With PBEsol, we obtain for the (10-10) Ni2Zn2Ge surface (P-3m1, #164) (film 6.8 angstroms in thickness) a surface formation energy of 1.8 J/m^2.
With LDA, we obtain for the (101) surface of Cs2TeCl4I2 (I4/mmm) (18.8 Å film) a calculated smallest direct gap of 2.018 eV.
Calculations on a sheet of HMnCl3 (P-1, #2) (1-layer) with r2SCAN+rVV10 (remark: not the ground state) yield a max. atomic spin moment ms of 4.544 Bohr magnetons.
Calculations on a neutral Ga interstitial in LaYNi4Ga2 (P-6m2) (32-atom cell, from the pure elements) with TM (remark: doubtful: it includes the strain energy of another functional's geometry) yield a defect formation enthalpy ΔHf of -0.1 eV.
Calculations on La2Pd4ZnHg3 (C222) with r2SCAN yield a density of states within about 0.4 eV of the Fermi energy of 0.499 states/eV per atom and a mixing energy relative to LaPd2Zn2 and LaPd2Hg2 in the I4/mmm structure of 2.842 meV atom⁻¹.
With PET-OMat-S (machine-learned potential), we obtain for neutral nitrogen in an interstitial position in Yb5Ag3 (Fmmm, #69) (32-site supercell, μ_Yb at the Yb-rich limit) (remark: doubtful: it relaxed to a cell whose proportions differ from the given one's by over 8%) a defect formation enthalpy ΔHf of -3.5 eV.
Calculations on the (100) surface of Ag5Cu2 (C2/m) (9.5 Å film) with LDA (remark: doubtful: it includes the strain energy of another functional's geometry) yield a surface formation energy of 1.7 J/m^2.
Calculations on MgZnTi2O6 (R3, #146) with Hartree-Fock yield a cell volume per atom of 10 Å³/atom.
Calculations on the (110) CoAgAl surface (I4mm, #107) (film 8.2 angstroms in thickness) with PBEsol yield a surface formation energy of 1.7 J/m^2.
Calculations on CaAuAs (P63mc, #186) with HSE06 (remark: doubtful: it includes the strain energy of another functional's geometry) yield a formation enthalpy of -0.9 eV/atom.
With HSE06, we obtain for the (001) ZrTiSi surface (I4/mmm, #139) (film 22.0 angstroms in thickness) a vacuum work function of 3.3 eV.
Calculations on LiH3NI (P21) with HSE06+D3 yield a calculated max. energy gap near EF of 5.221 eV and a calculated electronic gap between occupied and empty levels of 5.221 eV.
Calculations on SrCa3Se4 (Imma, #74) with SOGGA yield a formation enthalpy of -2.0 eV/atom.
With HSE06, we obtain for neutral hydrogen in an interstitial position in HgZn7S8 (Cm, #8) (supercell of 32 atoms) a calculated max. energy gap near EF of 1.855 eV and a calculated electronic gap between occupied and empty levels of 0.000 eV.
Calculations on S substituting for Se (next to 4 La and 1 Se) in LaSe2 (C2/m) (1 in 16) with PBEsol yield a ΔE_sub of -0.3 eV.
Calculations on LaYAgZn (P4mm, #99) with WC (remark: doubtful: it includes the strain energy of another functional's geometry) yield a formation enthalpy of -0.3 eV/atom.
Calculations on a sheet of H2P2ZrO6 with HSE06 yield an ionization potential of 7.7 eV.
Calculations on the (010) surface of In4AlP2Sb3 (Imm2) (4.4 Å film) with PET-OMat-S (machine-learned potential) yield a surface formation energy of 0.4 J/m^2.
Calculations on manganese substituting for magnesium (13-fold site) in Mg6YAg4 (P-6m2, #187) (on 1 of 18 sublattice sites) with LDA (remark: doubtful: it includes the strain energy of another functional's geometry) yield a ΔE_sub of 2.0 eV.
Calculations on a neutral palladium-on-rhodium antisite in Fe2RhPd9 (P4/mmm, #123) (48-atom supercell, referenced to the pure elements) with r2SCAN yield a defect formation enthalpy ΔHf of -0.6 eV.
With LDA, we obtain for RbTlS (P3m1) a calculated max. energy gap near EF of 1.366 eV and a calculated electronic gap between occupied and empty levels of 1.366 eV.
Calculations on the (11-20) HfTiAsP surface (P-3m1, #164) (film 5.4 angstroms in thickness) with PBEsol yield an average nearest-neighbor distance of 2.421 Å, a geometric slab thickness excluding atomic radii of 3.974 Å and a closest atom–atom distance of 2.298 Å.
Calculations on K2Mg2AsBi (P4mm, #99) with LDA yield a cell volume per atom of 29 Å³/atom.
With HSE06, we obtain for the (100) Mg3WRh4 surface (I4/mmm, #139) (film 6.5 angstroms in thickness) a density of states within about 0.2 eV of the Fermi energy of 0.357 states/eV per atom.
With HSE06, we obtain for Ba2SrBi2 (P-3m1, #164) a calculated E_gap of 0.6 eV.
Calculations on the (100) Ru3Ga2Al surface (Cmmm, #65) (film 8.4 angstroms in thickness) with AM05 yield a vacuum work function of 4.5 eV.
Calculations on TaNbC2 (I41/amd, #141) with PET-OMAD-S (machine-learned potential) yield a cell volume per atom of 11 Å³/atom.
Calculations on iron substituting for cobalt (site 1 of 2) in G-phase Ti6Co7Al16 (on 1 of 7 sublattice sites) with PBEsol yield an a-axis lattice constant of 11.67 Å, an average distance from the impurity site to the 8 nearest atoms of 2.395 Å and a ΔV/V (per-atom volumes) of 0.120 %.
Calculations on the (110) TiRuRhIn surface (F-43m, #216) (film 4.4 angstroms in thickness) with PBEsol yield a density of states within about 0.2 eV of the Fermi energy of 0.775 states/eV per atom.
Calculations on fergusonite LuNbO4 (C2/c) with PBEsol yield an a-axis lattice constant of 6.941 Å, a lattice parameter b of 10.78 Å and a length of lattice vector c of 5.026 Å. In experiments on LuNbO4 (C2/c), a = 6.981, b = 10.827, c = 5.041 Å (single crystal, single-crystal X-ray diffraction, on the paper's own axes).
Calculations on Ti4Zn2Al3Ga3 (Cm) with HSE12s yield a calculated E_gap of 0.0 eV.
Calculations on Pd4BiP (Cm, #8) with AM05 (remark: doubtful: it includes the strain energy of another functional's geometry) yield a mixing energy relative to Pd2P and Pd2Bi in the Cmc21 structure of 14.47 meV atom⁻¹.